Simulation summary

Au2CuSn3 (space group R-3c, #167), at 1.5 GPa / DFT-r2SCAN / theoretical band gap: 0.00 eV
In3Al3Sb3PAs2 (space group Cm), at 1.5 GPa / PBE0 / theoretical band gap: 1.46 eV
M'-YTaO4 (space group P2/c), +1% uniaxial strain along [010] / optB88-vdW / theoretical band gap: 4.09 eV [measured: unstrained YTaO4 (P2/c): band gap = 5.1 eV (powder, absorption edge and luminescence excitation)]
t-Te / DFT-PBE / theoretical band gap: 0.17 eV [measured: band gap = 0.33 eV (298 K)]
PdAu4 (space group C2/m), +3% biaxial strain in the (010) plane / DFT-PBEsol / theoretical band gap: 0.00 eV
SnO2 (space group P3221) / DFT-PBE / theoretical band gap: 1.78 eV [measured: SnO2 (P42/mnm): band gap = 3.6 eV (bulk)]
WMoS4 (space group Pm) / HSE06@PBE / theoretical band gap: 1.32 eV [measured: WMoS4 (alloy, P63/mmc): band gap = 1.4 eV (photoluminescence at ambient conditions)]
Ti2Ni2AlP (space group R3m) / GW (G0W0 from PBE) (remark: doubtful: the step to a band edge, which was taken from another method's bands, may not hold here) / theoretical band gap: 0.67 eV
TiSiC2 (space group P3m1, #156), cell parameters taken from NbSiC2 / DFT-HSE06 / theoretical band gap: 1.64 eV
CaC2-I (space group I4/mmm, #139) / DFT-PBE / theoretical band gap: 1.36 eV
In2GaAlO6 (space group R3, #146), biaxially strained by +0.75% in the (11-20) plane / PBE+D3 / theoretical band gap: 2.10 eV
NiZnSn8 (space group C222) / DFT-PBE / theoretical band gap: 0.00 eV
K2SeO (space group P-6m2, #187) / DFT-HSE06 / theoretical band gap: 1.67 eV
Hf3ZrO8 (space group P-42m, #111), +1% (001) biaxial strain, out-of-plane dimension fixed / PW91 / theoretical band gap: 4.27 eV
Na2SrPbS4 (space group I-42m, #121) / DFT-PBEsol / theoretical band gap: 1.64 eV
SnGe2SiO8 (space group Cmm2), +1% biaxial strain in the (001) plane / HSE06@PBE / theoretical band gap: 3.10 eV